AM05 gives a cobalt dopant on a platinum site (CoPt) in orthorhombic NbPtSi (niobium platinum silicide) (Pnma) (25% Co substitution) a density of states within about 0.4 eV of the Fermi level of 0.573 states/eV per atom.
LDA predicts that the neutral oxygen vacancy (VO) (site 3 of 4) in orthorhombic La₃TiAl₂O₉ (lanthanum titanium aluminum oxide) (Cmmm) (30-atom host supercell) has a density of states within about 0.4 eV of the Fermi level of 0.227 states/eV per atom, a spin polarisation near the Fermi level of 40.17 %, a net spin moment of the cell of 1.837 μB and a largest spin moment on one atom of 0.790 μB.
r2SCAN+rVV10+SOC gives a boron dopant on a carbon site (BC) (site 1 of 6) in trigonal TiMoSiC₃ (P3m1) (substitution level 1/18) a density of states within about 0.4 eV of the Fermi level of 0.257 states/eV per atom.
r2SCAN+SOC gives trigonal intermetallic Ba₂Rh (P3̄m1) a density of states within about 0.4 eV of the Fermi level of 0.605 states/eV per atom.
HISS predicts that the neutral strontium vacancy (VSr) in orthorhombic intermetallic SrIrIn₆ (Pmma) (32-atom host supercell) has a density of states within about 0.4 eV of the Fermi level of 0.246 states/eV per atom.
r2SCAN predicts that Si substituting for Ga in In3GaP2Sb2 (R3m) (1 in 4) has a density of states within about 0.4 eV of the Fermi level of 0.145 states/eV per atom.
PBEsol predicts that tetragonal intermetallic Ta₄CoIr₅Al₆ (I4̄2m) has a density of states within about 0.4 eV of the Fermi level of 0.699 states/eV per atom, a spin polarisation near the Fermi level of -4.00 %, a largest spin moment on one atom of 0.800 μB and an energy of mixing from Ta2Co3Al3 and Ta2Ir3Al3 in the P-4m2 structure of -0.148 meV/atom.
HSE06 gives a gallium dopant on a zinc site (GaZn) in rhombohedral Zn₂SbNi₃O₈ (R3̄m) (substitution level 1/4) (remark: not the ground state) a density of states within about 0.4 eV of the Fermi level of 0.134 states/eV per atom, a spin polarisation near the Fermi level of 99.90 %, a net spin moment of the cell of 11 μB and a largest spin moment on one atom of 1.665 μB.
PBEsol predicts that Br substituting for Se in Bi3Te2Se2 (C2/m) (25% Br) has a density of states within about 0.4 eV of the Fermi level of 0.422 states/eV per atom.
HSE06 predicts that monoclinic Sr₂In₂Bi₂As (strontium indium bismuth arsenide) (C2/m) has a density of states within about 0.4 eV of the Fermi level of 0.276 states/eV per atom.
HSE06 gives a tantalum dopant on a titanium site (TaTi) (next to 1 Pd and 13 Ti) in tetragonal intermetallic Ti₄Pd (I4/mmm) (substitution level 1/20) a density of states within about 0.4 eV of the Fermi level of 0.724 states/eV per atom.
rev-vdW-DF2 predicts that orthorhombic intermetallic Y₂PdAuAl₄ (Amm2) has a density of states within about 0.4 eV of the Fermi level of 0.298 states/eV per atom.
PBEsol predicts that a niobium dopant on a titanium site (NbTi) in H-phase Ti₂AlC (substitution level 1/16) has a density of states within about 0.4 eV of the Fermi level of 0.390 states/eV per atom.
HSEsol gives Hf2CSn (R-3m) a density of states within about 0.4 eV of the Fermi level of 0.372 states/eV per atom.
Measurements on Co20Al3B6 (Fm-3m) find an ordered moment of 0.6 μB (for Co, thermomagnetic measurement). OFR2 predicts that tau-Co₂₀Al₃B₆ has a density of states within about 0.4 eV of the Fermi level of 0.956 states/eV per atom, a spin polarisation near the Fermi level of -42.90 % and a largest spin moment on one atom of 1.181 μB.
PBEsol+SOC predicts that tetragonal ordered Ta₀.₈₇₅Nb₀.₁₂₅ (I4/mmm) has a density of states within about 0.4 eV of the Fermi level of 1.406 states/eV per atom.
SG4 predicts that Zr substituting for Sc in ScCu2Si2 (I4/mmm) (1 in 5) has a density of states within about 0.4 eV of the Fermi level of 0.243 states/eV per atom.
vdW-DF3-opt2 predicts that the neutral hafnium vacancy (VHf) (site 3 of 3) in triclinic Hf₅Ti₂C₇ (hafnium titanium carbide) (P1̄) (42-atom host supercell) has a density of states within about 0.4 eV of the Fermi level of 0.257 states/eV per atom.
HSE06 gives the neutral gold vacancy (VAu) in tetragonal intermetallic YAuGa₆ (P4/mmm) (32-atom host supercell) a density of states within about 0.4 eV of the Fermi level of 0.240 states/eV per atom.
revTPSS gives 2H-tantalum disulfide a density of states within about 0.4 eV of the Fermi level of 0.625 states/eV per atom.
r2SCAN gives a neutral Mn-on-Zr antisite in Sc3Zr3MnSb2 (P-62m) (27-atom cell) a density of states within about 0.4 eV of the Fermi level of 0.747 states/eV per atom, a spin polarisation near the Fermi level of 25.67 %, a net spin moment of the cell of 8.664 μB and a largest spin moment on one atom of 4.078 μB.
r2SCAN gives tetragonal intermetallic CrAl₂ (I4₁/amd) a density of states within about 0.4 eV of the Fermi level of 0.494 states/eV per atom, a spin polarisation near the Fermi level of 2.69 % and a largest spin moment on one atom of 2.923 μB.
HSE06 gives a neutral nickel antisite on the copper site (NiCu) (next to 4 Al, 6 Cu and 2 Ni) in tetragonal intermetallic NiCu₅Al₂ (P4/mmm) (32-atom host supercell) a density of states within about 0.4 eV of the Fermi level of 0.286 states/eV per atom.
Measurements on PtMn (P4/mmm) find an ordered moment of 4.3 μB (tetragonal, for Mn, 290 K). HSE06 predicts that PtMn (P4/mmm) (remark: doubtful: the run may have ended in a false, metastable or unconverged electronic or spin state) has a density of states within about 0.4 eV of the Fermi level of 0.248 states/eV per atom and a largest spin moment on one atom of 4.404 μB.
PBEsol predicts that IrRuPtNiSi4 (Ima2) has a density of states within about 0.4 eV of the Fermi level of 0.363 states/eV per atom and an energy of mixing from Ir2PtNiSi4 and Ru2PtNiSi4 in the Amm2 structure of -8.959 meV/atom.
HSE06 predicts that a neutral Y vacancy in MgYAu2 (P4/mmm) (32-atom cell) has a density of states within about 0.4 eV of the Fermi level of 0.386 states/eV per atom.
N12 predicts that a neutral cobalt antisite on the indium site (CoIn) (12-fold site) in tetragonal intermetallic HfCoIn₅ (P4/mmm) (28-atom host supercell) has a density of states within about 0.4 eV of the Fermi level of 0.497 states/eV per atom, a spin polarisation near the Fermi level of -5.96 %, a net spin moment of the cell of 0.536 μB and a largest spin moment on one atom of 0.747 μB.
PBEsol gives Ti2Mn8AlGa (P-4m2) a density of states within about 0.4 eV of the Fermi level of 1.249 states/eV per atom and an energy of mixing from TiMn4Al and TiMn4Ga in the F-43m structure of -0.482 meV/atom.
LDA gives Pb substituting for Al in Ti3ZnAl2 (P4/mmm) (1 in 18) a density of states within about 0.4 eV of the Fermi level of 0.929 states/eV per atom.
r2SCAN+rVV10 predicts that orthorhombic intermetallic RuNi₅ (Pmmn) has a density of states within about 0.4 eV of the Fermi level of 0.955 states/eV per atom, a spin polarisation near the Fermi level of -49.04 % and a largest spin moment on one atom of 1.605 μB.
r2SCAN-L predicts that Hf5ZrC2N4 (P-3m1) has a density of states within about 0.4 eV of the Fermi level of 0.253 states/eV per atom.
r2SCAN+rVV10+SOC gives an aluminum dopant on an arsenic site (AlAs) in tetragonal ScPd₅As (scandium palladium arsenide) (P4/mmm) (substitution level 1/4) a density of states within about 0.4 eV of the Fermi level of 0.191 states/eV per atom.